* C10H10Cl4N2Pt (C2/m): r2SCAN+D3(BJ) cell volume per atom 11.4 A^3/atom; vs lab value: volume 11.74 Å³/atom (173 K, diffraction)
* KVCl6 (F-43m), +1% uniaxial strain along [111]: hybrid DFT (HSE06) cell volume per atom 30.3 A^3/atom
* Cd3BeSe4 (R3m): BEEF-vdW cell volume per atom 27.1 A^3/atom
* FeCuGa2 (P4/mmm), +2.4% uniaxial strain along [001]: DFT (LDA) (remark: doubtful: it relaxed to a cell whose proportions differ from the given one's by over 8%) cell volume per atom 12.0 A^3/atom
* C2H9N11O8 (C2/c), at 0.5 GPa: rVV10 cell volume per atom 9.0 A^3/atom; vs lab value: C2H9N11O8 (C2/c) at ambient pressure: volume 9.46 Å³/atom (298 K, diffraction)
* delafossite AgGaO2 (R-3m): SevenNet-0 (machine-learned potential) cell volume per atom 12.6 A^3/atom; vs lab value: AgGaO2 (Pna21): volume 13.59 Å³/atom (293 K, diffraction)
* HfTaSnTe6 (P3m1), -1.5% uniaxial strain along [1-100]: rev-vdW-DF2 cell volume per atom 29.5 A^3/atom
* Sr2NiPdSe4 (C2/m): DFT (r2SCAN) cell volume per atom 25.4 A^3/atom
* CuInSnTe4 (Imma): DFT-PBEsol cell volume per atom 29.4 A^3/atom
* Rh4AuCd3 (P4/mmm): DFT-PBEsol cell volume per atom 15.9 A^3/atom
* TaCoNi2 (Amm2), -1.5% biaxial strain in the (001) plane: EAM (force field) cell volume per atom 11.8 A^3/atom
* Sr2CaCoS6 (P21/c), no spin: hybrid DFT (HSE06) cell volume per atom 21.8 A^3/atom
* Nb4V2Mo3 (P-3m1), +2% biaxial strain in the (0001) plane: DFT (r2SCAN) cell volume per atom 16.4 A^3/atom
* Al4As3Sb (R3m), -1% uniaxial strain along [0001]: GFN1-xTB (tight binding) cell volume per atom 22.5 A^3/atom
* Nb3B4 (Immm), -1% biaxial strain in the (100) plane: DFT (LDA) cell volume per atom 10.0 A^3/atom; vs lab value: unstrained Nb3B4 (Immm): volume 10.97 Å³/atom (diffraction)
* HfMoZr4N6 (Pm): DFT (r2SCAN) cell volume per atom 11.7 A^3/atom
* Co4Pt5Zn (P4/mmm): DFT (LDA) cell volume per atom 12.8 A^3/atom
* WMoRuNi (Pmm2), -1.6% uniaxial strain along [010]: PET-OMat-S (machine-learned potential) cell volume per atom 14.1 A^3/atom
* Be2Sn2P3Sb (C2): hybrid DFT (HSE06) cell volume per atom 21.5 A^3/atom
* PtZn7Ag (Fmm2): DFT (r2SCAN) cell volume per atom 14.4 A^3/atom
* PbHgTe2 (Amm2), at 4 GPa: r2SCAN+rVV10 cell volume per atom 28.7 A^3/atom
* Cd2Hg3S5 (R3m), +1.2% uniaxial strain along [1-100]: Stillinger-Weber (force field) cell volume per atom 25.1 A^3/atom
* KAgCl3 (R-3c), started as R-3c: PET-OMat-S (machine-learned potential) cell volume per atom 26.5 A^3/atom
* TiRu2Si (Fm-3m): PET-OMat-S (machine-learned potential) cell volume per atom 13.5 A^3/atom
* LaFCl2 (R3m): SevenNet-0+D3(BJ) (machine-learned potential) cell volume per atom 23.2 A^3/atom
* W2SnS5Te (Cm): r2SCAN+D3(BJ) cell volume per atom 21.6 A^3/atom
* Al2Si2O7 (P21/m): SevenNet-0 (machine-learned potential) cell volume per atom 10.6 A^3/atom
* RhSn2 (Pnma): DFT-PBEsol cell volume per atom 19.7 A^3/atom; vs lab value: RhSn2 (I4/mcm): volume 19.37 Å³/atom (diffraction)
* W4S2Te3Se3 (Pm): r2SCAN+rVV10 cell volume per atom 21.8 A^3/atom
* Hf2InC MAX phase (P63/mmc): DFT (r2SCAN) cell volume per atom 17.5 A^3/atom
* NbSn2S6 (R-3): HSE06+D3(BJ) cell volume per atom 21.2 A^3/atom
* TaCo2Al5 (I4/mmm), at 1.5 GPa: EAM (force field) (remark: doubtful: it relaxed to a cell whose proportions differ from the given one's by over 8%) cell volume per atom 14.9 A^3/atom